Calculated properties

DFT-PBEsol run on NbSiC2 (P63mc, #186) finished: lowest ω_opt(Γ) (< 0 if imaginary) = 84.22 1/cm
SevenNet-0 (machine-learned potential) run on α-ditantalum carbide (P-3m1, #164), -2% biaxial strain in the (0001) plane finished: V/N = 14 A^3/atom [experiment: unstrained Ta2C (P-3m1): volume 13.77 Å³/atom (293 K, diffraction)]
DFT-PBE run on magnesium metagermanate (Cm, #8) finished: lattice constant a = 12.70 Å, length of lattice vector b = 3.006 Å, c = 6.061 Å, density = 4.284 g/cm³, nearest-neighbor distance averaged over all atoms = 1.847 Å, lattice parameter β (conventional cell) = 103.7 degrees [experiment: MgGeO3 (ilmenite, R-3): density 4.97 g/cm³]
PET-OMat-S (machine-learned potential) run on Cd5Mg2S7 (R3m) finished: V/N = 25 A^3/atom
PBE+D3(BJ) run on wurtzite AlN (P63mc) finished: elastic stiffness constant C33 = 360.4 GPa, elastic stiffness constant C44 = 113.6 GPa, Poisson's ratio (Hill) = 0.248, Vickers hardness HV from an empirical formula = 18.46 GPa, vL (polycrystal) = 10.57 km s⁻¹, transverse sound velocity vt of the polycrystalline aggregate = 6.119 km s⁻¹ [experiment: C33 390 GPa (wurtzite, 300 K), C44 118 GPa, Poisson's ratio 0.25 (hexagonal, ceramic), Vickers hardness 1225 kgf/mm² (298 K), longitudinal speed of sound 11.27 km/s, transverse speed of sound 6.396 km/s (single crystal, average of measured single-crystal elastic constants)]
vdW-DF2 run on Ga5AlP5As (Cm, #8), +1% biaxial strain in the (001) plane (remark: doubtful) finished: average electron effective mass = 0.27 mₑ
PET-OMat-S (machine-learned potential) run on Mg2GeSiAs4 (I-4), at 10 GPa finished: V/N = 20 A^3/atom
DFT-PBEsol run on InGaAl2O6 (R3, #146) finished: calculated energy gap = 3.0 eV
DFT (LDA) run on orthorhombic nickel monogermanide (Pnma, #62), -2% biaxial strain in the (001) plane finished: mean density of states in a window of roughly ±0.2 eV centred on EF = 0.337 states/eV per atom
DFT-r2SCAN run on CsGeFI2 (P4/mmm, #123) finished: Voigt–Reuss–Hill shear modulus = 15.12 GPa, E_VRH = 38.39 GPa, elastic stiffness constant C11 = 53.92 GPa, elastic stiffness constant C12 = 6.81 GPa, elastic stiffness constant C13 = 16.02 GPa
DFT-r2SCAN run on NaBiHf2O6 (I-42m) finished: calculated min. direct gap = 2.832 eV
DFT-PBEsol run on Co2AgCu2 (C2/m), +2% uniaxial strain along [001], other dimensions held finished: nearest-neighbor distance averaged over all atoms = 2.497 Å, d_min(Co–first shell) = 2.469 Å, longest Co bond length in the first coordination shell = 2.918 Å
MACE-MPA-0 (machine-learned potential) run on HfSnSi2O8 (Pm, #6) finished: E_form = -2.6 eV atom⁻¹
SevenNet-l3i5 (machine-learned potential) run on RhCoCu4Al6 (P2/m, #10) (remark: without LO-TO splitting) finished: ω_max(Γ) = 455 1/cm
WC run on LaYCo4P4 (C2/m, #12), spins alternating (110) planes finished: net magnetic moment μ = 0.0 μB per atom
DFT (LDA) run on Li6MgCl8 (Fm-3m, #225) finished: V/N = 16 A^3/atom
DFT (LDA) run on 1T-ZrSe2 (P-3m1), on the lattice of SnSe2 finished: bulk modulus = 33 GPa
DFT-r2SCAN run on InGaN2 (R3m, #160) (remark: without LO-TO splitting) finished: ω_max(Γ) = 663 1/cm
rSCAN run on NiAgIn (P3m1, #156), -1% uniaxial strain along [1-100] finished: mean density of states in a window of roughly ±0.2 eV centred on EF = 0.466 states/eV per atom
MACE-MPA-0 (machine-learned potential) run on Zr3Hf5Si8 (Pmm2, #25), at 2 GPa finished: V/N = 18 A^3/atom
DFT-PBEsol run on barium calcium tungsten oxide (I4/m, #87) finished: calculated energy gap = 2.9 eV [experiment: optical gap 3.6 eV (at room temperature, from the onset of optical absorption)]
PET-OMAD-S (machine-learned potential) run on Nb4TaN5 (P-6m2, #187), -1% uniaxial strain along [0001] finished: V/N = 11 A^3/atom
DFT-r2SCAN run on Pt3Fe (P4/mmm, #123), +3.6% biaxial strain in the (001) plane finished: mean density of states in a window of roughly ±0.4 eV centred on EF = 0.747 states/eV per atom, maximum local spin moment = 3.591 μ_B [experiment: unstrained Pt3Fe (phase not stated): ordered moment 3.3 μB (for Fe)]
MACE-MPA-0 (machine-learned potential) run on Fe5CoPtNi (P4/mmm, #123) finished: elastic stiffness constant C44 = 104.3 GPa, Poisson's ratio (Hill) = 0.344, vL (polycrystal) = 5.011 km s⁻¹, transverse sound velocity vt of the polycrystalline aggregate = 2.446 km s⁻¹, Debye temperature (elastic) = 353.6 K
DFT-PBE run on In2B2N3As (Cm, #8) finished: V/N = 13 A^3/atom
DFT (LDA) run on boron monophosphide (P63/mmc, #194) finished: V/N = 15 A^3/atom [experiment: BP (F-43m): volume 11.77 Å³/atom (diffraction)]
PW91 run on Cu3Au-type PtNi3, on the lattice of PtCu3 finished: mean density of states in a window of roughly ±0.2 eV centred on EF = 1.658 states/eV per atom, Fermi-surface average of vF = 2.497 10⁵ m/s, near-EF spin polarization = -66.44 %, maximum local spin moment = 0.726 μ_B
PBE+U run on Cu2FeOF5 (P31, #144) finished: maximum local spin moment = 4.300 μ_B
PET-OMAD-S (machine-learned potential) run on HfTa (Cmmm, #65) finished: V/N = 19 A^3/atom
PET-OMat-S (machine-learned potential) run on Ge2SbGaS5 (P3m1) (remark: doubtful: it includes the strain energy of another functional's geometry) finished: E_form = -0.3 eV atom⁻¹
DFT-PBEsol run on AgCuMn2P2 (Pmm2) finished: calculated energy gap = 0.0 eV
DFT-r2SCAN run on fct PtFe, at 3 GPa finished: mean density of states in a window of roughly ±0.4 eV centred on EF = 0.685 states/eV per atom, maximum local spin moment = 3.230 μ_B [experiment: PtFe (P4/mmm): ordered moment 2.8 μB (for Fe, by neutron diffraction, on a bulk sample)]